Simulation summary

r2SCAN+rVV10 gives Ba2MgCl6 (C2/m) a computed electronic band gap of 5.0 eV. r2SCAN meta-GGA gives GaGeS (R-3m) a lightest principal electron mass of 0.17 mₑ, a heaviest principal electron mass of 0.25 mₑ, an electron density-of-states effective mass of 0.18 mₑ, an energy separation to the next conduction band at the CBM of 1.21 eV, a minimum energy separation to the next conduction band for states near the CBM of 1.11 eV and a hole effective mass in the lightest direction of 0.26 mₑ. r2SCAN+rVV10 gives SrMg2Sn2 (P4/nmm) (wavelength: 633, thickness: 10) a lowest principal plasma energy of 0.70 eV, a second-highest principal plasma energy divided by the highest of 1, a reflectivity R(λ = 633 nm) of 42 %, a plasmonic figure of merit −ε′/ε″ at 633 nm of 0.00, a CIELAB lightness of 75 and a CIELAB a* of -2. r2SCAN with independent particles and HSE06's gap gives K16Si7O12 (P-43n) a high-frequency dielectric constant ε∞ in the independent-particle approximation of 3.71, an Abbe no. of 10.7, a variation of the optical absorption onset with polarisation of 0.00 eV and an absorption coefficient at 589 nm of 0.00 per μm. r2SCAN+D4 gives SbBr3 (P63/mmc) an E_f of -0.5 eV atom⁻¹. As measured, SbBr3 (phase not stated) has a formation enthalpy of -62.1 kcal/mol (298 K). r2SCAN meta-GGA predicts that NbMnGe (P-62m) has a magnetic moment of 0.0 μB per atom. r2SCAN meta-GGA predicts that CaCuI (P-3m1) has an RMS Fermi velocity vF,rms of 6.34 10⁵ m/s and a difference between the maximum and minimum plasma frequencies (r2SCAN) of 2.48 eV. vdW-DF-cx gives SnF (R-3m) a V/N of 20 Å³/atom. r2SCAN, averaged at 300 K gives NiCr2Se2S2 (C2/m) an average hole effective mass of 0.72 mₑ. r2SCAN with independent particles and r2SCAN's gap gives BaAlGeH (P3m1) a high-frequency dielectric constant ε∞ in the independent-particle approximation of 12.58 and a variation of the optical absorption onset with polarisation of 0.00 eV. optB86b-vdW gives 2H-LiNbSe2 a V/N of 18 Å³/atom. GW (G₀W₀@r2SCAN) gives cubic BaZrO3 (Pm-3m) a computed electronic band gap of 5.2 eV. In experiments on BaZrO3 (Pm-3m), the band gap is 5.3 eV (cubic perovskite). r2SCAN+rVV10 with independent particles and HSE06's gap, where absorption reaches 1 per μm predicts that K3Cu2AuAs2 (C2/m) has an optical absorption edge taken at α = 1 μm⁻¹ of 1.76 eV. r2SCAN meta-GGA gives ilmenite NaBiO3 (R-3) a shear modulus of 32 GPa and an elastic modulus (E) of 82 GPa. r2SCAN meta-GGA predicts that marcasite-type FeP2 (Pnnm) has an electron density-of-states effective mass of 2.176 mₑ, a lightest principal electron mass of 0.88 mₑ, a heaviest principal electron mass of 2.59 mₑ, an energy separation to the next conduction band at the CBM of 0.66 eV, a hole density-of-states effective mass of 5.966 mₑ and a hole effective mass in the lightest direction of 1.917 mₑ. r2SCAN+rVV10 predicts that SrPbSn (Cmcm) has a magnetic moment of 0.0 μB per atom. r2SCAN+rVV10 predicts that cubic K2SnCl6 (Fm-3m) has an E_f of -1.8 eV atom⁻¹. As measured, it has a formation enthalpy of -1518 kJ/mol (single crystal, 298 K). r2SCAN+rVV10 gives SrSnSe2 (Pmn21) a V/N of 29 Å³/atom. DD-r2SCANH with spin-orbit coupling predicts that SrHI (P4/nmm) has a computed electronic band gap of 5.0 eV. r2SCAN meta-GGA gives K2W4O13 (C2) (remark: without LO-TO splitting) a highest Γ-point phonon frequency of 971 cm⁻¹. r2SCAN+rVV10 predicts that α-HfNI has a V/N of 24 Å³/atom. r2SCAN meta-GGA predicts that Sc2In6SnC (R-3m) has an E_f of -0.2 eV atom⁻¹. HSE06 hybrid DFT predicts that LiF (P42/mnm) has a computed electronic band gap of 9.8 eV. Measurements on LiF (Fm-3m) find a band gap of 14.2 eV. r2SCAN, of the electrons alone, at long wavelengths predicts that TaO(PO4) (Imm2) has a refractive index of 1.975 and a n_max − n_min of 0.136.